First-principles data

We ran r2SCAN on zinc substituting for molybdenum in rhombohedral MoAl5 (#167) (12.5% Zn) and found that its a is 4.895 Å, its lattice parameter c is 26.44 Å, its ⟨d⟩ from the doped site to its 12 NNs is 2.818 Å and its change in average atomic volume is 0.591 %. When orthorhombic RbTl3Ta2S2Br10 (#25) is calculated with r2SCAN (remark: doubtful: the cell and its end members may not have kept one structure), the mixing energy relative to Tl2TaSBr5 and Rb2TaSBr5 in the I4mm structure is 0.709 meV per atom. When hexagonal CrPt3 (#194) is calculated with r2SCAN+rVV10, the mean atomic volume is 14.7 Å³ per atom. Measurements on CrPt3 (Pm-3m) find a volume of 14.52 Å³/atom (diffraction). When zinc substituting for indium in orthorhombic PdAu5In2 (#55) (6.25% Zn) is calculated with r2SCAN, the a is 6.061 Å, the lattice constant b is 12.02 Å, the lattice parameter c is 3.925 Å, the ⟨d⟩ from the doped site to its 12 NNs is 2.885 Å and the change in average atomic volume is -0.488 %. When monoclinic TiNiAl6 (#5) is calculated with r2SCAN, the mean atomic volume is 14.8 Å³ per atom. When a neutral hydrogen interstitial defect in orthorhombic Ti4MoSi3 (#65) (32-atom cell) is calculated with PBEsol, the density of electronic states g(E) within roughly 0.4 eV on either side of the Fermi level is 0.754 states/eV per atom. When a neutral arsenic vacancy (site 3 of 4) in monoclinic In2PAs (#8) (32-atom cell, from the pure elements) is calculated with PBEsol, the energy of formation is 2.46 eV. When Sc2HfZn6 (P6/mmm) is calculated with PBEsol, the C33 is 134.9 GPa, the C44 is 62.61 GPa, the polycrystalline Poisson's ratio ν (Hill average) is 0.229, the v_L (polycrystal) is 5.005 km s⁻¹, the polycrystalline shear wave velocity is 2.967 km s⁻¹ and the θ_D from the mean sound velocity is 384.7 K.